Computed values

crystal; space group; case; experimental value; functional; remark; computed E_g [eV]
BaAl4Se7; Pc; on the r2SCAN+rVV10 structure; -; HSE; -; 3.33
A-lanthanum(III) oxide; -; -; band gap = 5.4 eV; LAK; -; 4.27
Ru2TiSi; Fm-3m; -; band gap = 0.24 eV (polycrystal); HSE06+D3; -; 0.62
orthorhombic zinc monoarsenide; -; -; band gap = 0.9 eV (diffuse reflectance); LAK; -; 0.90
TeI4 (tellurium(IV) iodide); #141; on the r2SCAN+rVV10 structure; -; HSE06 with spin-orbit coupling; -; 1.93
NaH (sodium hydride); #225; -; -; BEEF-vdW; -; 4.09
spinel ZFO; #227; on the r2SCAN+U structure; band gap = 1.9 eV (approximate value); G0W0@r2SCAN+U; -; 3.13
Tl2Hg3S4; #15; -; optical gap = 2.05 eV (at an unstated temperature); r2SCAN+D3; -; 1.82
β-RuP4; P-1; on the r2SCAN structure; band gap = 0.64 eV (h, triclinic, powder, 400 to 550 K, thermal gap, twice the resistivity activation energy, resistivity vs temperature); G0W0@HSE06; -; 1.85
Na2Ga2GeS6; #43; on the r2SCAN structure; band gap = 3.1 eV; LC-ωPBE; -; 8.94
KB6 (potassium hexaboride); #221; -; -; rev-vdW-DF2; -; 0.00
δ-yttrium sesquisulfide; -; on the r2SCAN structure; band gap = 2.58 eV (monoclinic); HSE; -; 2.39
Cs2Cd3Te4; #72; on the r2SCAN+rVV10 structure; band gap = 2.45 eV (single crystal, direct, undoped); evGW0; -; 3.11
Bi12SiO20; I23; -; band gap = 3.4 eV (80 K, photocurrent excitation); HSEsol; -; 3.58
zinc-blende AlAs; F-43m; on the r2SCAN structure; band gap = 2.16 eV (approximate); CAM-B3LYP; -; 4.82
CsInTe2; C2/c; -; CsInTe2 (I4/mcm): band gap = 2.16 eV; RPBE; -; 1.32
Ba2HgS5; #62; on the r2SCAN+rVV10 structure; -; CAM-B3LYP; -; 5.57
double perovskite tricalcium tungstate; -; -; band gap = 3.6 eV (powder, diffuse reflectance); r²SCAN; -; 3.63
CdI2-type cobalt diiodide; -; on the r2SCAN+U+rVV10 structure; -; B3LYP; it relaxed far from the starting structure; 2.67
paraelectric antimony sulfide iodide; -; on the r2SCAN+rVV10 structure; optical gap = 1.95 eV (paraelectric, 300 K, optical absorption edge); DD-r2SCANH with spin-orbit coupling; -; 2.18
In2BP3O12; #176; -; -; RPBE; -; 3.72
Rb3Ta2AsS11; #9; on the r2SCAN+rVV10 structure; optical gap = 2.21 eV (powder, electronic absorption spectroscopy); G0W0@r2SCAN; -; 3.31
Nd2Te3 (neodymium sesquitelluride); #62; on the r2SCAN+rVV10 structure; Nd2Te3 (phase not stated): band gap = 0.8 eV; PBE0; 4f levels left out; 0.97
Zn2Mo3O8; P63mc; -; band gap = 1.75 eV (polar hexagonal A2Mo3O8 (kamiokite type), single crystal, optical transmittance); r2SCANh; -; 2.72
HgCl2 (mercury dichloride); #62; -; band gap = 4.4 eV; r2SCAN0; -; 5.28
Tl6SI4; #128; -; band gap = 2.04 eV; OFR2; -; 1.62
zinc-blende ZnTe; -; on the r2SCAN+rVV10 structure; band gap = 2.3 eV (300 K); HISS; -; 2.70
K3B6O10Br; R3m; on the r2SCAN structure; -; B3LYP; -; 6.94
cubic FeV2O4; -; -; -; r2SCAN+D3; D3 may have made this false; 0.36
rock-salt potassium fluoride; -; on the r2SCAN structure; band gap = 10.7 eV (rocksalt); HSE; -; 8.25
tetragonal barium dioxide; #139; -; -; HSE; -; 3.72
tetragonal calcium tungsten oxide; -; on the r2SCAN structure; -; an optimally tuned hybrid with spin-orbit coupling; -; 6.57